Computed values

Be2Zn3CdSe2Te4 in C2 (+1% uniaxial strain along [100]) was studied in PET-OMat-S (machine-learned potential), where its average volume per atom equals 26.2 Å3/atom.

SrMgCuSi<sub>2</sub> in I-4m2 was studied in r2SCAN+D3(BJ)-ATM, where its ΔE<sub>f</sub> equals -0.37 eV per atom.

Within DFT (PBEsol), HfZr<sub>2</sub>Ti<sub>3</sub>N<sub>6</sub> in C2/m (remark: doubtful: it relaxed to a cell whose proportions differ from the given one's by over 8%) is found to have a speed of sound (longitudinal, polycrystalline) of 8.086 km/s, a polycrystalline transverse sound velocity of 4.711 km/s and a θ<sub>D</sub>^el of 710.4 K.

Within SevenNet-l3i5+D3(BJ) (machine-learned potential), Rb<sub>2</sub>NaAuO in P4/mmm is found to have an elastic stiffness constant C<sub>44</sub> of 13.13 GPa, an isotropic Poisson ratio (VRH) of 0.241, a speed of sound (longitudinal, polycrystalline) of 2.782 km/s, a polycrystalline transverse sound velocity of 1.625 km/s and a θ<sub>D</sub>^el of 176.5 K.

SrZrV<sub>2</sub>O<sub>8</sub> in P-3m1 was studied in DFT (r2SCAN), where its computed smallest direct gap equals 3.442 eV.

Within DFT (r2SCAN), Zr<sub>3</sub>MoSi<sub>2</sub> in Cmmm (remark: without LO-TO splitting) is found to have a highest-frequency Γ mode without LO–TO splitting of 340 cm⁻¹.

Within optB86b-vdW, MgTi<sub>2</sub>Sn in P4/mmm is found to have a ΔE<sub>f</sub> of -0.19 eV per atom.

Within DFT (PBEsol), LaTiPt2Zn in I-4m2 (+0.75% biaxial strain in the (100) plane) (remark: without LO-TO splitting) is found to have a highest-frequency Γ mode without LO–TO splitting of 228 cm⁻¹.

Within DFT (r2SCAN), AuCd-type MoIr (+2% (001) biaxial strain) (remark: doubtful: differences from other cells or methods may come from unequal k-meshes, smearings or other settings; without LO-TO splitting) is found to have a highest-frequency Γ mode without LO–TO splitting of 219 cm⁻¹.

Within hybrid DFT (HSE06), VRuSi in P6<sub>3</sub>/mmc is found to have a ΔE<sub>f</sub> of -0.63 eV per atom.

ordered InTe<sub>0.75</sub>S<sub>0.25</sub> in Pm was studied in PET-MAD-S 1.6 (machine-learned potential) (remark: doubtful: it relaxed to a cell whose proportions differ from the given one's by over 8%), where its bulk modulus B equals 24 GPa.

Measurements on unstrained Mn3Si (Heusler type, Fm-3m) find an ordered moment of 0.2 μB (for Mn, Mn II site, approximate). Within vdW-DF-cx, Mn3Si in Fm-3m (-2.4% uniaxial strain along [001]) is found to have a density of states N(E) averaged over approximately E<sub>F</sub> ± 0.2 eV of 1.123 states/eV per atom, a Fermi velocity averaged over the Fermi surface of 1.740 10⁵ m/s, a spin polarisation near the Fermi level of 57.33 % and a maximum spin magnetic moment on a single atom of 2.043 μ_B.

RuRh in I4<sub>1</sub>/amd was studied in DFT (r2SCAN), where its density of states N(E) averaged over approximately E<sub>F</sub> ± 0.2 eV equals 1.183 states/eV per atom, its Fermi velocity averaged over the Fermi surface equals 5.109 10⁵ m/s, its direction-averaged Drude plasma frequency equals 8.702 eV, its intraband plasma energy for polarisation parallel to the basal plane equals 8.990 eV, its intraband plasma frequency ω<sub>p</sub> (E ∥ c) equals 8.095 eV and its directionally averaged resistivity–mean free path product equals 4.080 10⁻¹⁶ Ω m².

Within PET-MAD-S 1.6 (machine-learned potential), WRuN<sub>2</sub> in P3m1 (remark: doubtful: it relaxed to a cell whose proportions differ from the given one's by over 8%) is found to have an average volume per atom of 11.8 Å3/atom.

ordered Ba<sub>0.5</sub>Sr<sub>0.5</sub>O<sub>2</sub> in Pmmm (superlattice, 1/1 stacking) was studied in DFT (r2SCAN) (remark: doubtful), where its hole effective mass m<sub>h</sub>* harmonically averaged over directions equals 1.045 m0.

Li<sub>2</sub>TlP in Fm-3m was studied in DFT (PBEsol) (remark: without LO-TO splitting), where its highest-frequency Γ mode without LO–TO splitting equals 284 cm⁻¹.

Experimentally, NiSnF6 (R-3) has a volume of 13.18 Å³/atom (diffraction). Within r2SCAN+rVV10, NiSnF6 in R-3 is found to have an average volume per atom of 12.3 Å3/atom.

Within DFT (PBEsol), Ti<sub>3</sub>CN<sub>2</sub> in Cm is found to have a lowest optical phonon frequency at Γ (imaginary shown as negative) of 163.5 cm⁻¹.

YCr<sub>2</sub>GeSi in I4mm was studied in hybrid DFT (HSE06) (remark: not the ground state), where its density of states N(E) averaged over approximately E<sub>F</sub> ± 0.2 eV equals 0.312 states/eV per atom, its spin polarisation near the Fermi level equals -0.89 % and its maximum spin magnetic moment on a single atom equals 3.413 μ_B.

TaAlW<sub>2</sub> in Fm-3m was studied in hybrid DFT (HSE06), where its computed VBM–CBM gap equals 0.00 eV.

Within DFT (r2SCAN), Ba<sub>2</sub>Nb<sub>2</sub>O<sub>7</sub> in C2/m (at a pressure of 12 GPa) (remark: without LO-TO splitting) is found to have a highest-frequency Γ mode without LO–TO splitting of 859 cm⁻¹.

Experiment gives SbTaO4 (stibiotantalite, Pna21) a refractive index of 2.452 (at 589 nm, greatest principal value) and a size of the birefringence of 0.08 (single crystal, at 589 nm). SbTaO<sub>4</sub> in I4<sub>1</sub>/a was studied in r2SCAN+D3(BJ), where its mean high-frequency relative permittivity equals 6.465, its polarization-averaged long-wavelength refractive index equals 2.543 and its double refraction (n<sub>e</sub> − n<sub>o</sub>) equals -0.177.

Cs<sub>2</sub>TaSI<sub>5</sub> in I4mm was studied in DFT (PBEsol), where its elastic stiffness constant C<sub>33</sub> equals 15.15 GPa, its elastic stiffness constant C<sub>44</sub> equals 6.93 GPa, its isotropic Poisson ratio (VRH) equals 0.270, its speed of sound (longitudinal, polycrystalline) equals 1.892 km/s, its polycrystalline transverse sound velocity equals 1.062 km/s and its θ<sub>D</sub>^el equals 103.1 K.

Sr2AuAl in R3m was studied in HISS+SOC, where its density of states N(E) averaged over approximately E<sub>F</sub> ± 0.2 eV equals 0.618 states/eV per atom and its Fermi velocity averaged over the Fermi surface equals 4.604 10⁵ m/s.

Within optB88-vdW, ordered Hf<sub>0.5</sub>Zr<sub>0.5</sub>N in P-3m1 is found to have an average volume per atom of 11.8 Å3/atom.

Experimentally, GeF4 (I-43m) at ambient pressure has a density of 3.148 g/cm³ (solid). Experimentally, GeF4 (cubic, I-43m) at ambient pressure has a = 5.485 Å (213 K). Within HSE06+D3, germanium(IV) fluoride (GeF<sub>4</sub>) in I-43m (at a pressure of 3 GPa) is found to have an a of 5.138 Å, a density of 3.638 g/cm3, an average nearest-neighbour interatomic distance of 1.687 Å, a minimum first-shell coordination distance d<sub>min</sub> of Ge of 1.687 Å, a longest Ge–neighbour distance in the first coordination sphere of 1.687 Å and a volumetric strain of -17.38 %.

InGaAlVAs4 in Pm (+1.6% uniaxial strain along [100]) was studied in hybrid DFT (HSE06), where its maximum spin magnetic moment on a single atom equals 1.984 μ_B, its E(ε) − E(0) equals 1.659 meV/atom and its uniaxial stress (+ tensile, − compressive) equals 1.367 GPa.

Within HISS, Y<sub>2</sub>BiO<sub>2</sub> in I4/mmm (+1.5% uniaxial strain parallel to [100]) is found to have an average volume per atom of 20.2 Å3/atom.

Ni<sub>3</sub>Si<sub>2</sub> in R-3m was studied in DFT (r2SCAN), where its density of states N(E) averaged over approximately E<sub>F</sub> ± 0.2 eV equals 0.527 states/eV per atom.

PtCu<sub>2</sub> in I4/mmm was studied in DFT (PBEsol), where its (ρλ)_ab equals 7.294 10⁻¹⁶ Ω m² and its c-axis resistivity scaling figure of merit (ρ<sub>0λ</sub>) equals 10.26 10⁻¹⁶ Ω m².

In4As3N in Pm-3m was studied in DFT (LDA) (remark: doubtful: it includes the strain energy of another functional's geometry), where its InN–InAs mixing energy (Fm-3m endmembers as reference) equals 284.3 meV/atom.

Within DFT (PBEsol), LaIrZn in P-6m2 is found to have a lowest optical phonon frequency at Γ (imaginary shown as negative) of 69.41 cm⁻¹.